Calculated properties

ordered PbI0.25Br1.75 (Cm) by PET-OMAD-S (machine-learned potential) => average volume per atom 37.0 Å3/atom
CoTi (Pm-3m), at 6 GPa by revPBE (remark: doubtful) => average Fermi velocity 3.034 10⁵ m/s
cubic O3W by DFT-PBEsol (remark: without LO-TO splitting) => top zone-centre optical mode 582 cm⁻¹
N5NbTi4 (R-3m), uniaxial strain ∥ [0001]: -1.6% by PET-OMat-S (machine-learned potential) => strain energy 2.179 meV per atom, uniaxial tensile stress (negative in compression) -4.450 GPa
Sc2InAl3Mg3O12 (Cm) by DFT-r2SCAN => calculated E_gap 4.38 eV
cubic AsGa by DFT-PBEsol (remark: doubtful: the gap is so narrow that the bands may be crossed or inverted) => calculated smallest direct gap 0.101 eV; vs measured: band gap 1.35 eV (direct)
B2O6PbSi (R-3) by MACE-MPA-0 (machine-learned potential) => elastic tensor component C44 43.84 GPa, VRH Poisson's ratio 0.301, longitudinal sound speed in the polycrystalline material 6.461 km/s, aggregate shear-wave velocity V_S 3.450 km/s, θ_D from the mean sound velocity 522.1 K
IrNiCu (P3m1) by DFT-PBE => calculated density 13.65 g cm⁻³, mean distance to the closest neighbouring atom 2.543 Å, a-axis length 2.652 Å, lattice constant c 6.284 Å, mean Ir-site bond distance (CN = 12) 2.640 Å
rhombohedral AgBiSe2 by DFT-PBE => ΔH_f -0.26 eV atom⁻¹; vs measured: AgBiSe2 (P-3m1): formation enthalpy -94.1 kJ/mol (298 K, EMF)
Cd6S3SeTe2 (Pmm2) by MACE-MPA-0 (machine-learned potential) => ΔH_f -0.57 eV atom⁻¹
FeNbS4 (P-6m2) by DFT (LDA) => density of electronic states g(E) within roughly 0.2 eV on either side of the Fermi level 0.719 states/eV per atom, spin polarisation near the Fermi level -13.50 %, largest on-site spin moment 1.269 μB
cubic perovskite O3PbTi, Pmmm initial structure by DFT-PBE (remark: doubtful: it includes the strain energy of another functional's geometry) => ΔH_f -2.26 eV atom⁻¹; vs measured: O3PbTi (tetragonal, P4mm): formation enthalpy -1145.2 kJ/mol, or -2.3738 eV/atom (298 K)
ordered Sn0.2Si0.8C (R3m) by GFN1-xTB (tight binding) => m_e* 0.60 m0
AlGaO4Zn (Imma), (001) plane strained biaxially by +2.4% by SevenNet-l3i5 (machine-learned potential) => average volume per atom 10.5 Å3/atom
HfZrGe4Si2O16 (C2/m), -1.5% biaxial strain in the (001) plane by HSE06@PBE => calculated E_gap 3.77 eV
Co2MgO3 (P3m1) by rigid-ion Morse (force field) => elastic tensor component C44 39.98 GPa
AlAs2In2Sb (Imm2), uniaxial strain ∥ [001]: -1% by DFT-PBEsol => maximum distance from Sb to its first-shell neighbors 2.772 Å, ⟨ε_⊥⟩ 0.339 %
BiGe2SbTe5 (R3m), (0001) plane strained biaxially by -1.5% by DFT (LDA) => average volume per atom 29.0 Å3/atom
AlN (Fm-3m) by PET-OMat-S (machine-learned potential) => average volume per atom 8.4 Å3/atom; vs measured: AlN (P63mc): volume 10.43 Å³/atom (diffraction)
OSSn (P213) by DFT-HSE06 => calculated smallest direct gap 0.878 eV
AlBiFe2O6 (R3) by DFT-PBEsol => a-axis length 5.198 Å, lattice constant c 13.86 Å, calculated density 6.815 g cm⁻³, mean distance to the closest neighbouring atom 1.965 Å, minimum distance from O to its nearest neighbors 1.910 Å, maximum distance from O to its first-shell neighbors 2.122 Å
AlCuS2 (R-3m) by PBE+D3(BJ) => lowest zone-centre optic mode frequency (negative when imaginary) 90.13 cm⁻¹, ε_∞ (isotropic average) 7.007, isotropically averaged refractive index n(λ → ∞) 2.647; vs measured: AlCuS2 (chalcopyrite, I-42d): refractive index 2.4
HfO9Pb3TiZr (P3m1), (0001) plane strained biaxially by -1% by PET-MAD-S 1.6 (machine-learned potential) => average volume per atom 13.6 Å3/atom
NbRu2Si2Zr (Pm), at 2 GPa by revTPSS => density of electronic states g(E) within roughly 0.4 eV on either side of the Fermi level 0.606 states/eV per atom
AsIO2Th2 (P4mm) by MACE-MPA-0 (machine-learned potential) => shear modulus (VRH average) 49.40 GPa, VRH-averaged elastic modulus E 127.2 GPa, elastic tensor component C11 165.6 GPa, elastic tensor component C12 52.08 GPa, elastic tensor component C13 67.91 GPa, elastic tensor component C33 197.3 GPa
CdSSe3Zn3 (R3m) by DFT-PBEsol => m_e* 0.10 m0
Rb2CoSi2O6 (C2221) by PBE+U => a-axis length 6.729 Å, b-axis length 9.810 Å, lattice constant c 10.60 Å
SnO2 (P42/nmc) by rSCAN => calculated E_gap 1.49 eV; vs measured: SnO2 (P42/mnm): band gap 3.6 eV (300 K, optical)
ordered MnHg0.5Cd0.5 (Fm-3m) by DFT-PBEsol => total magnetic moment per atom 0.00 μB/atom
O3ScY (R-3c) by DFT-PBEsol (remark: doubtful) => average volume per atom 13.8 Å3/atom
B2SiV5 T2 phase, +2% (001) biaxial strain, out-of-plane dimension fixed by WC => density of electronic states g(E) within roughly 0.4 eV on either side of the Fermi level 0.516 states/eV per atom
PtSi4 (P4/nbm) by PW91 => calculated E_gap 0.00 eV